We ran r2SCAN+rVV10 on SnNbSe2 in P-6m2 and found that its volume is 23.4 Å³/atom. We ran r2SCAN+rVV10 on In₃PdPt₂ in Cmmm and found that its volume is 20.2 Å³/atom. When FIRa in P4/nmm is calculated with r2SCAN+rVV10, the volume is 30.5 Å³/atom. When Li2MgPb3 in P-3m1 is calculated with DFT (r2SCAN), the volume is 23.6 Å³/atom. We ran r2SCAN+rVV10 on Rb2AgSbCl6 in I4/m and found that its volume is 28.7 Å³/atom. When NbPdSi in Pnma is calculated with DFT-PBE, the volume is 15.3 Å³/atom. When K2LuScS4 in P2/c is calculated with hybrid DFT (HSE06), the volume is 24.0 Å³/atom. When scheelite-type thorium orthogermanate is calculated with r2SCAN+rVV10, the volume is 12.7 Å³/atom. When ThGeO4 (I41/amd) is measured, the volume is 14.24 Å³/atom (diffraction). When AgBaNaZn in R3m is calculated with DFT (r2SCAN), the volume is 30.4 Å³/atom. We ran r2SCAN+rVV10 on CsGaI₃ in R-3m and found that its volume is 45.7 Å³/atom. When La2YbTh2 in R-3m is calculated with DFT (r2SCAN), the volume is 34.9 Å³/atom. We ran DFT (r2SCAN) on LiPdBe2 in Fm-3m and found that its volume is 10.7 Å³/atom.